Computed values

3R-niobium(IV) selenide by vdW-DF3-opt2 → magnetic moment 0.00 μB per atom
CoRu3 in Pmmn, no. 59 by r2SCAN → magnetic moment 0.00 μB per atom
rubidium difluorophosphate (RbPO2F2) in Pnma, no. 62 by PBEsol → magnetic moment 0.00 μB per atom
Y5AsS4 in Immm, no. 71 by r2SCAN → magnetic moment 0.00 μB per atom
Rh4Sn3As in R3, no. 146 by r2SCAN → magnetic moment 0.00 μB per atom
hexagonal divanadium nitride by r2SCAN → magnetic moment 0.00 μB per atom
YTi2O5 in Pmmn, no. 59 by r2SCAN → magnetic moment 0.00 μB per atom
CuBe2GaTe4 in I-4, no. 82 by r²SCAN+rVV10 → magnetic moment 0.00 μB per atom
BaOsB in P4/nmm by vdW-DF3-opt2 → magnetic moment 0.00 μB per atom
TiMo in Cmmm by r2SCAN → magnetic moment 0.00 μB per atom
KPd3Tl2 in P6/mmm, no. 191 by r2SCAN → magnetic moment 0.00 μB per atom
2H-copper(I) ferrite by r2SCAN → magnetic moment 0.00 μB per atom [experimental value: CuFeO2 (delafossite, rhombohedral, R-3m): saturation moment per atom 1.25 μB (powder, in a saturating field, 8 K, pulsed-field magnetization)]
MnNiSb2 in P-3m1, no. 164 by r2SCAN → magnetic moment 0.00 μB per atom
ThBiSb in P4/nmm, no. 129 by vdW-DF-cx → magnetic moment 0.00 μB per atom
Ru2Zn3Sn2 in Pnma, no. 62 by r²SCAN+rVV10 → magnetic moment 0.00 μB per atom
Y2FeCrO6 in P21/c, no. 14 by r2SCAN → magnetic moment 0.20 μB per atom